First-principles data

Q: What does PET-MAD-S 1.6 (machine-learned potential) give for O10 Ta3 V1 in Pm ((100) biaxial strain, ε = +0.75%) (remark: without LO-TO splitting)?
A: The highest Γ-point phonon frequency is 958 cm^-1.

Task: estimate the DFT-PBEsol result for SrSc2HfO6 in Imm2 (at 8 GPa).
Answer: longest Sc bond length in the first coordination shell 2.203 Å and volume change -4.856 %

Q: What does DFT-PBEsol give for Ga3AlO6 in Cm (+2.4% uniaxial strain along [100]) (remark: doubtful)?
A: The reciprocal of the direction-averaged inverse hole effective mass is 3.362 m_0.

Task: estimate the PET-MAD-S 1.6 (machine-learned potential) result for MgTe3 in P-421m (-1% biaxial strain in the (001) plane).
Answer: ΔE vs. the undeformed cell 1.955 meV/atom and mean in-plane stress (negative in compression) -0.916 GPa

Task: estimate the PET-OMat-S (machine-learned potential) result for Cd1 Cu1 Se2 in R3m.
Answer: shear modulus (VRH average) 10.58 GPa, Hill Young's modulus EH 29.72 GPa, stiffness matrix element C11 65.72 GPa, stiffness matrix element C12 42.51 GPa, stiffness matrix element C13 43.25 GPa and stiffness matrix element C33 81.23 GPa

Q: What does DFT-PBEsol give for Cr1 Ni1 Te2 in P-3m1 (-1.5% [11-20] uniaxial strain)?
A: The total magnetic moment per atom is 0.7 μB/atom.

Task: estimate the revPBE result for C1 Ge1 Sn2 in R3m ((0001) biaxial strain, ε = +1.5%) (remark: doubtful).
Answer: Fermi-surface average of vF 4.211 10⁵ m/s

Q: What does DFT (LDA) give for Hf1 S2 Se2 Zr1 in P3m1 (remark: doubtful: the gap is so narrow that the bands may be inverted)?
A: The electron effective mass is 0.44 m_0.

Task: estimate the DFT-PBE result for C3 Ge1 Si3 Sn1 in P3m1 (+2.4% (11-20) biaxial strain, out-of-plane dimension fixed).
Answer: avg. NN distance rNN 2.027 Å, minimum distance from Sn to its nearest neighbors 2.151 Å and longest Sn bond length in the first coordination shell 2.303 Å

Task: estimate the DFT (LDA) result for Al1 In1 N4 Y2 in Cm.
Answer: formation energy from the elements -1.3 eV per atom

Task: estimate the HSE06@PBE result for Cd3 F8 Zn1 in Cmmm.
Answer: theoretical Eg^dir 5.088 eV

Q: What does DFT-PBEsol give for PbSi5Ge6 in P3m1 (remark: doubtful)?
A: The near-Fermi-level density of states (DOS, window half-width ≈ 0.4 eV) is 0.128 states/eV per atom.

Task: estimate the PBE+D3(BJ) result for Mo4SSe7 in P3m1 (-1.2% biaxial strain in the (0001) plane).
Answer: ΔE vs. the undeformed cell 4.274 meV/atom and mean in-plane stress (negative in compression) -2.852 GPa

Q: What does DFT (LDA) give for Br2 Cl1 Cs1 Pb1 in P4/mmm?
A: The reciprocal of the direction-averaged inverse hole effective mass is 0.180 m_0.

Q: What does PET-OMAD-S (machine-learned potential) give for Cd5 Pb1 Se6 in P3m1 ((0001) biaxial strain, ε = +1.2%)?
A: The ΔE vs. the undeformed cell is 1.821 meV/atom and the mean in-plane stress (negative in compression) is 0.819 GPa.

Task: estimate the DFT-r2SCAN result for Mo2 Se3 Te1 in P3m1.
Answer: theoretical Eg 0.7 eV
When Mo2 Se3 Te1 (alloy, P63/mmc) is measured, the optical gap is 1.42 eV (1 layer, photoluminescence peak).